First-principles data

- Mg3AsH3 in Pm-3m, No. 221: DFT-PBEsol heat of formation -0.1 eV per atom
- NbTaS2Se2, ultrathin sheet: DFT-PBEsol WF 5.0 eV
- Ti2BaSrO6 in Fm-3m, No. 225: DFT-PBE calculated smallest direct gap 1.780 eV [measured: Ti2BaSrO6 (alloy, Pm-3m): smallest direct gap 3.96 eV (film, optical transmittance)]
- Sn2CaPbO6 in I-42m, No. 121: SCAN (remark: doubtful: it includes the strain energy of another functional's geometry) heat of formation -2.0 eV per atom